Calculated properties

HSE06 gives Au2AgNiIn2 (P-4m2) a theoretical E_g of 0.00 eV.

GAM predicts that MgZn2Te3 (P3m1) has a formation enthalpy of -0.36 eV per atom.

r2SCAN predicts that As2LaMgNi2 (P-3m1, #164) has a mean atomic volume of 17.3 Å³ per atom.

PBEsol predicts that Ag2Sn3Sr (P6/mmm, #191) has a formation enthalpy of -0.26 eV per atom.

PBEsol predicts that BiCuGe (F-43m, #216) has a DOS within ~0.2 eV of E_F of 0.322 states/eV per atom, an avg. Fermi velocity v_F of 6.968 10⁵ m/s, an elastic stiffness coefficient c11 of 121.5 GPa, an elastic stiffness coefficient c12 of 56.33 GPa and an elastic stiffness coefficient c44 of -1.09 GPa.

r2SCAN+D3(BJ) gives As4Cl4SeTe3 (P1, #1) a mean atomic volume of 26.7 Å³ per atom.

PBEsol predicts that Ba2TeO (P4/mmm) has a mean atomic volume of 33.5 Å³ per atom. When Ba2TeO (P4/nmm) is measured, the volume is 31.49 Å³/atom (200 K, diffraction).

HSE06 gives CsNa2Sc3Se6 (Cm, #8) a theoretical minimum direct band gap of 2.785 eV.